First-principles data

Task: estimate the GGA-PBEsol result for Na3PSe4 (Pmn2_1, No. 31) (same cell size and shape as Ag3PSe4).
Answer: shear modulus (VRH average) 6.17 GPa, Hill Young's modulus EH 17.40 GPa, Poisson's ratio νH in the Hill approximation 0.410, polycrystalline longitudinal sound velocity 3.306 km s⁻¹ and transverse elastic wave velocity in the polycrystal 1.291 km s⁻¹

Task: estimate the GGA-PBEsol result for Cd2SiO4 (I4/mmm) (on the lattice of Ca2SiO4).
Answer: shear modulus (VRH average) 71.10 GPa, Hill Young's modulus EH 189.5 GPa, elastic constant C11 253.1 GPa, elastic constant C12 132.3 GPa and elastic constant C13 162.2 GPa

Q: What does PET-OMAD-S (machine-learned potential) give for Cs2TlI3 (Immm, No. 71)?
A: The shear modulus (VRH average) is 4.46 GPa, the Hill Young's modulus EH is 11.79 GPa, the Poisson's ratio νH in the Hill approximation is 0.321, the polycrystalline longitudinal sound velocity is 1.897 km s⁻¹, the transverse elastic wave velocity in the polycrystal is 0.974 km s⁻¹ and the Debye temperature from elastic constants is 88.11 K.

Task: estimate the MACE-MPA-0 (machine-learned potential) result for MgNi5 (P-62m).
Answer: shear modulus (VRH average) 56.02 GPa, Hill Young's modulus EH 144.8 GPa, elastic constant C11 166.3 GPa, elastic constant C12 62.02 GPa, elastic constant C13 88.91 GPa and elastic constant C33 280.0 GPa

Q: What does GGA-PBEsol give for ordered InP0.5As0.5 (P-4m2, No. 115)?
A: The shear modulus (VRH average) is 29.06 GPa, the Hill Young's modulus EH is 75.19 GPa, the structural energy difference relative to the P3m1 form is -7.03 meV/atom, the Poisson's ratio νH in the Hill approximation is 0.294, the empirically estimated Vickers hardness is 4.389 GPa and the polycrystalline longitudinal sound velocity is 4.373 km s⁻¹.

Q: What does DFT-LDA give for SnO2 (I-42d) (remark: doubtful: it relaxed to a cell whose proportions differ from the given one's by over 8%)?
A: The shear modulus (VRH average) is 3.59 GPa, the Hill Young's modulus EH is 9.51 GPa, the elastic constant C11 is 36.46 GPa, the elastic constant C12 is 0.84 GPa and the elastic constant C13 is 7.35 GPa.
In the lab, SnO2 (P42/mnm) shows a shear modulus of 101.8 GPa (single crystal, average of measured elastic constants) and a Young's modulus of 263 GPa (298 K).

Q: What does PET-OMAD-S+D3(BJ) (machine-learned potential) give for AlGeS3 (P-31m, No. 162)?
A: The shear modulus (VRH average) is 19.61 GPa, the Hill Young's modulus EH is 50.80 GPa, the elastic constant C11 is 156.9 GPa, the elastic constant C12 is 38.56 GPa, the elastic constant C13 is 7.37 GPa and the elastic constant C33 is 40.08 GPa.

Task: estimate the EAM (force field) result for Co5PdPt2 (R3m, No. 160).
Answer: shear modulus (VRH average) 61.50 GPa, Hill Young's modulus EH 167.6 GPa, elastic constant C11 303.1 GPa, elastic constant C12 163.5 GPa, elastic constant C13 148.8 GPa and elastic constant C33 302.4 GPa

Q: What does PET-OMat-S (machine-learned potential) give for Ni2SSe (I-4m2)?
A: The shear modulus (VRH average) is 15.67 GPa, the Hill Young's modulus EH is 44.50 GPa, the largest normal-mode wavenumber at the simulation cell's Brillouin-zone center is 382.0 cm^-1, the energy difference ΔE with respect to the P-4m2 ordered configuration is 13.82 meV/atom and the Poisson's ratio νH in the Hill approximation is 0.420.

Task: estimate the r²SCAN result for CrIr7 (Fm-3m, No. 225) (remark: doubtful).
Answer: shear modulus (VRH average) 222.5 GPa, Hill Young's modulus EH 549.2 GPa, elastic constant C11 580.3 GPa, elastic constant C12 226.8 GPa, elastic constant C44 259.4 GPa and orbital moment of the most magnetic element 0.052 μB

Task: estimate the PET-OMat-S+D3(BJ) (machine-learned potential) result for Mg4Se2I3Br (Cm, No. 8).
Answer: shear modulus (VRH average) 15.27 GPa, Hill Young's modulus EH 38.56 GPa and Poisson's ratio νH in the Hill approximation 0.262

Q: What does PET-MAD-S 1.6 (machine-learned potential) give for LaAgSe (P4/nmm, No. 129)?
A: The shear modulus (VRH average) is 8.27 GPa, the Hill Young's modulus EH is 22.96 GPa, the elastic constant C11 is 47.00 GPa, the elastic constant C12 is 33.43 GPa, the elastic constant C13 is 20.63 GPa and the elastic constant C33 is 62.14 GPa.

Q: What does PET-MAD-S 1.6 (machine-learned potential) give for Pb6GeSi5 (P3m1, No. 156)?
A: The shear modulus (VRH average) is 17.59 GPa, the Hill Young's modulus EH is 46.85 GPa, the elastic constant C11 is 69.59 GPa, the elastic constant C12 is 29.30 GPa, the elastic constant C13 is 36.75 GPa and the elastic constant C33 is 73.43 GPa.

Task: estimate the PET-OMAD-S (machine-learned potential) result for ordered GaP0.2Sb0.8 (I-4, No. 82) (at 3 GPa).
Answer: shear modulus (VRH average) 30.60 GPa, Hill Young's modulus EH 79.74 GPa, elastic constant C11 100.6 GPa, elastic constant C12 46.67 GPa, elastic constant C13 54.41 GPa and elastic constant C33 94.28 GPa

Q: What does PET-OMat-S (machine-learned potential) give for TiVCu (Cmmm, No. 65) (same cell size and shape as HfTiCu)?
A: The shear modulus (VRH average) is 20.94 GPa, the Hill Young's modulus EH is 55.46 GPa, the Poisson's ratio νH in the Hill approximation is 0.324, the polycrystalline longitudinal sound velocity is 3.918 km s⁻¹, the transverse elastic wave velocity in the polycrystal is 1.998 km s⁻¹ and the Debye temperature from elastic constants is 258.5 K.

Task: estimate the MACE-MPA-0 (machine-learned potential) result for V10Os (C2/m).
Answer: shear modulus (VRH average) 56.50 GPa, Hill Young's modulus EH 155.9 GPa, Poisson's ratio νH in the Hill approximation 0.380, polycrystalline longitudinal sound velocity 6.098 km s⁻¹, transverse elastic wave velocity in the polycrystal 2.685 km s⁻¹ and Debye temperature from elastic constants 379.2 K

Task: estimate the PET-OMAD-S (machine-learned potential) result for Pt3AuCd4 (P4/mmm, No. 123).
Answer: shear modulus (VRH average) 41.71 GPa, Hill Young's modulus EH 114.0 GPa, elastic constant C11 197.4 GPa, elastic constant C12 98.65 GPa, elastic constant C13 128.0 GPa and elastic constant C33 180.3 GPa

Q: What does PET-OMat-S (machine-learned potential) give for Fe2CoNiB4 (Amm2)?
A: The shear modulus (VRH average) is 143.7 GPa, the Hill Young's modulus EH is 366.2 GPa, the Poisson's ratio νH in the Hill approximation is 0.275, the polycrystalline longitudinal sound velocity is 8.034 km s⁻¹, the transverse elastic wave velocity in the polycrystal is 4.479 km s⁻¹ and the Debye temperature from elastic constants is 745.5 K.

Q: What does GFN1-xTB (tight binding) give for Cu7Sn (Fm-3m, No. 225)?
A: The shear modulus (VRH average) is 31.08 GPa, the Hill Young's modulus EH is 84.48 GPa, the elastic constant C11 is 122.5 GPa, the elastic constant C12 is 88.47 GPa, the elastic constant C44 is 46.50 GPa and the Poisson's ratio νH in the Hill approximation is 0.359.

Task: estimate the GGA-PBEsol result for CsNa2VO4 (I-42m, No. 121).
Answer: shear modulus (VRH average) 20.27 GPa, Hill Young's modulus EH 52.79 GPa, elastic constant C11 87.35 GPa, elastic constant C12 33.19 GPa and elastic constant C13 27.91 GPa

Task: estimate the PET-OMat-S (machine-learned potential) result for Ni2CuAl (P4/mmm, No. 123).
Answer: shear modulus (VRH average) 80.03 GPa, Hill Young's modulus EH 207.4 GPa, elastic constant C11 249.8 GPa, elastic constant C12 111.1 GPa, elastic constant C13 146.6 GPa and elastic constant C33 214.8 GPa

Q: What does PET-OMat-S (machine-learned potential) give for IrNi3Cu2 (P-3m1)?
A: The shear modulus (VRH average) is 79.97 GPa, the Hill Young's modulus EH is 211.1 GPa, the elastic constant C11 is 333.3 GPa, the elastic constant C12 is 137.6 GPa, the elastic constant C13 is 118.5 GPa and the elastic constant C33 is 341.4 GPa.

Task: estimate the PET-OMat-S+D3(BJ) (machine-learned potential) result for LiNbRuPb (F-43m).
Answer: shear modulus (VRH average) 61.25 GPa, Hill Young's modulus EH 162.5 GPa, elastic constant C11 215.5 GPa, elastic constant C12 126.3 GPa, elastic constant C44 75.73 GPa and Poisson's ratio νH in the Hill approximation 0.326

Task: estimate the r²SCAN result for Lu3O4Br (P4/mmm, No. 123) (remark: doubtful: the cell is unstable against strain in DFT).
Answer: shear modulus (VRH average) 26.76 GPa, Hill Young's modulus EH 70.88 GPa, elastic constant C11 198.9 GPa, elastic constant C12 69.83 GPa, elastic constant C13 14.11 GPa and elastic constant C33 85.57 GPa